Calculated properties

Task: estimate the HSE06 result for orthorhombic NaNiF3 in Cmcm, orthorhombic.
Answer: largest spin moment on one atom 1.786 μB
As measured, NaNiF3 (orthorhombic, Pnma) has an ordered moment of 2 μB (for Ni, 4.2 K).

Q: What does MACE-MPA-0 (machine-learned potential) give for trigonal ScIn2Ga3N6 in P31m, trigonal?
A: The bulk modulus is 113 GPa.

Task: estimate the PBE result for tetragonal LaOF (under uniaxial strain of -1.2% in the [110] direction).
Answer: calculated smallest direct gap 4.724 eV

Task: estimate the r²SCAN result for TaNb in P21/m (remark: doubtful: it includes the strain energy of another functional's geometry).
Answer: formation energy 0.00 eV/atom

Task: estimate the PBE result for alpha-Ta.
Answer: density of states within about 0.2 eV of the Fermi level 1.350 states/eV per atom and mean Fermi velocity 5.877 10⁵ m/s

Task: estimate the PET-OMat-S (machine-learned potential) result for trigonal TiTaNb4N6 in P3m1, trigonal (strained +2.25% in shear between [0001] and [1-100]).
Answer: energy relative to the unstrained cell 3.055 meV/atom and shear stress 4.069 GPa

Q: What does PBE give for rhombohedral Sb in R-3m, rhombohedral?
A: The volume is 31.9 Å³/atom.
In experiments on it, the volume is 30.20 Å³/atom (diffraction).

Q: What does PBE+rVV10L give for cubic NbSi2 in Fm-3m, cubic (remark: doubtful)?
A: The density of states within about 0.2 eV of the Fermi level is 0.861 states/eV per atom.

Task: estimate the WC result for rhombohedral IrAgCd4Ga2 in R3m, rhombohedral.
Answer: density of states within about 0.2 eV of the Fermi level 0.400 states/eV per atom

Task: estimate the PBE result for rhombohedral Li16Ta2N8O in R-3, rhombohedral ((0001) in-plane biaxial strain of +1.5%).
Answer: strain normal to the (0001) plane -1.160 %

Q: What does EAM (force field) give for tetragonal CoPdNi2 in I4/mmm, tetragonal (remark: without LO-TO splitting)?
A: The highest zone-center phonon is 279 cm-1.

Q: What does PBE+D3 give for tetragonal Mg4CBr4 in I4/mmm, tetragonal (under an applied pressure of 1.5 GPa)?
A: The volume is 19.4 Å³/atom.

Task: estimate the PBEsol result for trigonal Sn4GeSiO8 in P3m1, trigonal.
Answer: volume 16.0 Å³/atom

Q: What does PBEsol give for tetragonal Sr2RuNbO6 in I4/m, tetragonal ((001) in-plane biaxial strain of +1.6%)?
A: The volume is 12.6 Å³/atom.

Q: What does PBE give for rhombohedral ScRuNi2O6 in R3, rhombohedral (remark: not the ground state)?
A: The density of states within about 0.2 eV of the Fermi level is 0.753 states/eV per atom, the spin polarisation near the Fermi level is -3.76 % and the largest spin moment on one atom is 1.310 μB.

Task: estimate the PBE result for orthorhombic HfZr in Cmmm, orthorhombic.
Answer: volume 22.6 Å³/atom